Formula; Space group; Case; Functional; Remark; Result; lab value
AlSn2N; P63/mmc; -; DFT (PBE); doubtful: the k-mesh, or the interpolation on it, may be too coarse; DOS within ~0.2 eV of EF 0.422 states/eV per atom; -
PbB2SnO6; R-3, rhombohedral; -; DFT (PBE); -; volume per atom 12.7 Å^3/atom; -
ordered Cd0.125Hg0.875S0.75Te0.25; P3m1, trigonal; -; Stillinger-Weber (force field); -; volume per atom 26.9 Å^3/atom; -
ordered Ta1.6Nb0.4B; C2/m, monoclinic; -; DFT (PBEsol); -; DOS within ~0.4 eV of EF 0.617 states/eV per atom; -
B3 beryllium selenide; -; -; DFT-LDA; -; "mean electronic dielectric constant ε∞ 6.134; orientationally averaged refractive index in the long-wavelength limit 2.477; birefringence Δn (ne − no) 0.000"; electronic permittivity = 6.1
GeSnO3; Amm2, orthorhombic; -; DFT (PBE); -; "a-axis length 4.003 Å; lattice parameter b 5.810 Å; cell parameter along the c axis 5.915 Å; crystal density 5.778 g/cc; nearest-neighbor distance averaged over all atoms 1.983 Å; smallest first-neighbour distance of tin 2.014 Å"; -
NaCl-type barium selenide; -; -; DFT (PBE); -; "Voigt–Reuss–Hill shear modulus 21.28 GPa; polycrystalline Young's modulus (Hill) 53.34 GPa; elastic stiffness constant C11 80.22 GPa; elastic stiffness constant C12 13.94 GPa; elastic stiffness constant C44 15.70 GPa"; -
VS2; -; sheet, +0.8% biaxial strain in its plane; DFT (PBEsol); -; "nearest-neighbor distance averaged over all atoms 2.336 Å; vertical height h between the lowest and highest atoms 2.931 Å; smallest first-neighbour distance of vanadium 2.336 Å; d_max from V to its first coordination shell 2.336 Å"; -